At the r²SCAN+rVV10 level, tetragonal Ba4Fe2Te4Br5 (No. 87) shows a calculated least direct gap of 0.68 eV. At the HSE06 level, Ra2BaWO6 (R-3) shows a calculated least direct gap of 4.32 eV and a density of 8.28 g/cm³. According to HSE06, Rb3PO4 (I-42m) has a calculated least direct gap of 5.05 eV. At the PBE level, cubic antiperovskite Ca3BiN shows a calculated least direct gap of 0.40 eV. According to HSE06, triclinic K2Tl8Se5 (No. 1) has a calculated least direct gap of 0.73 eV. According to HSE06, SiH3F (Cmc21) has a calculated least direct gap of 7.36 eV. According to r²SCAN0, cubic MgZrF6 (No. 225) has a calculated least direct gap of 10.57 eV, a density of 3.05 g/cm³ and an energy above competing phases of -2 meV/atom. According to r²SCANh, tetragonal SrCuSeF (No. 129) has a calculated least direct gap of 2.45 eV, a density of 5.70 g/cm³ and an energy above competing phases of -39 meV/atom. As measured, SrCuSeF (P4/nmm) has an optical gap of 2.8 eV (at an unstated temperature, by optical transmission, on a film). At the HSE06 level, orthorhombic PbHfO3 (No. 74) shows a calculated least direct gap of 3.32 eV, a density of 10.35 g/cm³ and an energy above competing phases of 46 meV/atom. Experimentally, PbHfO3 (perovskite, Pbam) has a band gap of 3.4 eV (optical measurement). According to r²SCAN, rhombohedral SrNi(CN)2 (No. 166) has a calculated least direct gap of 0.53 eV. At the r²SCANh level, rhombohedral Pb4Y3F17 (No. 148) shows a calculated least direct gap of 6.49 eV, a density of 7.09 g/cm³ and an energy above competing phases of -21 meV/atom. According to r²SCAN, rhombohedral AgFe(CO3)2 (No. 148) has a calculated least direct gap of 1.13 eV. At the HSE06 level, rhombohedral InI3 (No. 148) shows a calculated least direct gap of 2.62 eV. At the r²SCAN+rVV10 level, monoclinic MnSb2S4 shows a calculated least direct gap of 1.00 eV. According to HSE06, Tl2Hg2CdSe4 (C2/m) has a calculated least direct gap of 0.49 eV. According to HSE06, monoclinic LiLa(CO3)2 (No. 15) has a calculated least direct gap of 7.03 eV. At the HSE06 level, RbLuInF7 (P63) shows a calculated least direct gap of 7.71 eV. According to HSE06, half-Heusler LiGaSi has a calculated least direct gap of 1.81 eV. At the HSE06 level, monoclinic KAgCd3S4 (No. 8) shows a calculated least direct gap of 1.66 eV. According to HSE06, orthorhombic LuY2O4I (No. 38) has a calculated least direct gap of 5.58 eV and a density of 6.47 g/cm³. At the HSE06 level, orthorhombic LuYS3 (No. 62) shows a calculated least direct gap of 3.45 eV. At the r²SCAN level, rhombohedral Cs3InH6 (No. 166) shows a calculated least direct gap of 2.72 eV. According to r²SCAN, trigonal PdF3 (No. 163) has a calculated least direct gap of 1.16 eV. At the HSE06 level, Cs2RbTe2 (C2/m) shows a calculated least direct gap of 1.74 eV.